Calculated properties

Crystal	Symmetry	System	measured	Functional	Remark	Result
rock-salt SmTe	Fm-3m	4f electrons in the valence	bulk modulus = 40 GPa	LDA+U	-	bulk modulus 40 GPa
vacancy-ordered double perovskite Rb2SnBr6	Fm-3m	-	-	PBE+D3	-	volume 33.9 Å³ per atom
Al2W3O12	Pbcn	-	-	DFT-PBE	the highest polar mode's	TO phonon at Γ 1017 cm⁻¹
Ba6Al4(B6O13)(B6O14)(BO3)2	P-1	using the r²SCAN-relaxed structure	-	G0W0@r2SCAN	-	computed band gap 7.58 eV